DFT results

formula, symmetry, system, method, remark, result, observed
AuTaS3, Cmcm, at 4 GPa, r²SCAN, -, volume 17.9 Å³/atom, -
tetragonal LiYO2, I41/amd, -, MACE-MPA-0 (machine-learned potential), -, lowest optical phonon at the zone centre (negative if imaginary) 70.95 cm⁻¹, -
In5GaAs3Sb3, P3m1, -, MACE-MPA-0 (machine-learned potential), -, bulk modulus 45 GPa, -
LaCdGa, P63/mmc, -, PET-OMat-S (machine-learned potential), -, formation energy -0.49 eV/atom, -
Eu2H3Cl, P-3m1, "+2.4% biaxial strain in the (0001) plane, other dimensions held", GAM, -, magnetic moment 2.33 μB/atom, -
ordered Hf0.8Zr0.2Fe, P4/mmm, -, LDA, -, computed band gap 0.00 eV, -
ordered Zr2FePtSb0.5As1.5, C2, "ε_biax = -4.5% in the (100) plane, all other strains zero", vdW-DF, -, computed smallest direct gap 1.549 eV, -
FeNi2Se4, C2/m, spins parallel, GGA-PBEsol, -, volume 15.6 Å³/atom, -
ordered Pb2MgSe2.5Te0.5, P-3m1, -, DD-RSH-CAM, -, computed smallest direct gap 0.831 eV, -
ScSnF5, Immm, -, HSE06, -, computed band gap 4.22 eV, -
MgCuSTe, P4/mmm, -, r²SCAN, -, reflectance at 589 nm 11.31 %; refractive index at 589 nm 1.348; extinction coefficient at 589 nm 0.753; refractive index at 193 nm 2.028; extinction coefficient at 193 nm 1.657, -
C16H6S6, C2/c, -, r2SCAN+D3(BJ), -, computed smallest direct gap 1.843 eV, -
Ti3IrCo2, P-3m1, under uniaxial strain of +3% in the [1-100] direction, GGA-PBEsol, -, lattice constant a 4.318 Å; lattice constant c 10.29 Å; density 9.279 g/cm³; mean distance to the nearest neighbour 2.528 Å; shortest distance from Ir to its first shell of neighbours 2.598 Å; longest distance from Ir to its first shell of neighbours 3.087 Å, -
K4LiCuAsP, Cm, -, r2SCAN+rVV10, -, computed smallest direct gap 1.503 eV, -
Cd5ZnSSe5, P3m1, biaxially strained by -3% in the (0001) plane, GGA-PBEsol, -, computed band gap 0.37 eV, -
La4As2SbBi, P2/m, under uniaxial strain of +2.4% in the [100] direction, TM, -, density of states within about 0.2 eV of the Fermi level 0.132 states/eV per atom, -
Ti2Ag5, R-3m, -, EAM (force field), without LO-TO splitting, highest zone-center phonon 257 cm-1, -
Cd5ZnSTe5, P3m1, -, HSE06, -, computed smallest direct gap 1.160 eV; hole mass (harmonic mean over directions) 0.291 m_e, -
Ti3MoN4, R-3m, biaxially strained by +1% in the (0001) plane, r²SCAN, -, volume 9.8 Å³/atom, -
PNS2Cl6, Immm, -, PET-OMAD-S+D3(BJ) (machine-learned potential), -, formation energy -0.42 eV/atom, -
δ′-Ti2N, -, under uniaxial strain of -1.2% in the [001] direction, PET-MAD-S 1.6 (machine-learned potential), -, volume 12.5 Å³/atom, unstrained Ti2N (I41/amd): volume 12.58 Å³/atom (diffraction)
Ga2Al4As3Sb3, P3m1, -, GW (G0W0@HSE06), -, computed smallest direct gap 0.959 eV, -
VOF2, Imm2, up-down-up-down spin configuration, HSE06+D3(BJ), -, computed band gap 3.63 eV, -
C6H10Te6, C2, at 6 GPa, r2SCAN+D3(BJ), -, density 4.977 g/cm³; mean distance to the nearest neighbour 1.412 Å; mean distance from the Te site to its first shell of neighbours 2.008 Å, -
C6H10N2O4, Ibam, at 4 GPa, rVV10, -, hole mass (harmonic mean over directions) 4.526 m_e, -
ordered Mg0.5Zn0.5SnP2O8, C2/m, biaxially strained by +3% in the (001) plane, r2SCAN+rVV10, -, electron effective mass 0.49 m_e, -
YSc2InC, P4/mmm, -, r²SCAN, -, formation energy -0.79 eV/atom, -
TiFeGa, I4mm, at the lattice parameters of VFeGa, GGA-PBEsol, -, computed band gap 0.00 eV, -
PbZrSn2O7, P21/m, -, sX-LDA, -, computed smallest direct gap 3.611 eV, -
Fe3B, Pnma, "uniaxial strain ∥ [001]: +1.5%, transverse dimensions constant", GGA-PBEsol, -, mean distance to the nearest neighbour 2.051 Å; shortest distance from B to its first shell of neighbours 2.036 Å; longest distance from B to its first shell of neighbours 2.515 Å, -
AlBPSb, Pm, -, r²SCAN, -, lattice constant a 6.201 Å; lattice constant b 3.723 Å; lattice constant c 6.698 Å; density 4.092 g/cm³; mean distance to the nearest neighbour 2.178 Å; β of the conventional cell 90.67 °, -
ordered Hf0.75Ti0.25TaSi, Amm2, under uniaxial strain of -3% in the [010] direction, r²SCAN, -, longest distance from Hf to its first shell of neighbours 2.773 Å; mean transverse strain 0.422 %, -